DFT results

With evGW@r²SCAN, we obtain for CsGaSe2-mC16 [C2/c] (on the lattice of CsAlSe2) a computed minimum direct band gap of 4.769 eV.
With B1WC, we obtain for Ga2Rb2SiGe [P-6m2, no. 187] (+3% biaxial strain in the (0001) plane, other dimensions held) a computed minimum direct band gap of 0.495 eV.
Calculations on F [Fmmm] (at 2 GPa) with HISS yield a computed minimum direct band gap of 6.795 eV.
With hybrid DFT (HSE06), we obtain for Sr2Sb2O2S3 [C2/m, no. 12] (+1.2% biaxial strain in the (001) plane) a computed minimum direct band gap of 1.698 eV. Experimentally, unstrained Sr2Sb2O2S3 (P21/c) has a band gap of 2.44 eV (powder, diffuse reflectance).
With HSEsol, we obtain for rubidium silver iodide (Rb3Ag2I5) [Immm, no. 71] a computed minimum direct band gap of 3.370 eV.
Calculations on magnesium cadmium zinc selenide (MgCdZn5Se7) [R3m, no. 160] with hybrid DFT (HSE06) yield a computed minimum direct band gap of 2.114 eV.
With DFT-PBEsol, we obtain for TlZnRhI6 [P312] (on the lattice of TlCdRhI6) a computed minimum direct band gap of 1.160 eV.
Calculations on rock salt baria [Fm-3m, no. 225] (+0.8% uniaxial strain along [001]) with hybrid DFT (HSE06) yield a computed minimum direct band gap of 3.281 eV, an elastic strain energy of 0.400 meV per atom and an axial stress under uniaxial loading (tensile positive) of 0.741 GPa. When unstrained BaO (NaCl type, Fm-3m) is measured, the smallest direct gap is 3.98 eV (single crystal, 2 K, direct gap at X point).
With PBEsol+D3(BJ), we obtain for dialuminum triselenide [Cc, no. 9] (+2% biaxial strain in the (001) plane) a computed minimum direct band gap of 1.876 eV. Measurements on unstrained Al2Se3 (α, monoclinic, Cc) find a band gap of 3.1 eV.
With PBEsol0, we obtain for Zn3MgSe2Te2 [P3m1, no. 156] (-1.2% biaxial strain in the (0001) plane) a computed minimum direct band gap of 2.204 eV.
With hybrid DFT (HSE06), we obtain for cesium gold mercury telluride (CsAuHgTe2) [Cmme, no. 67] a computed minimum direct band gap of 1.846 eV.
With DFT-PBEsol, we obtain for AlKSiO4 [I-4, no. 82] a computed minimum direct band gap of 4.729 eV.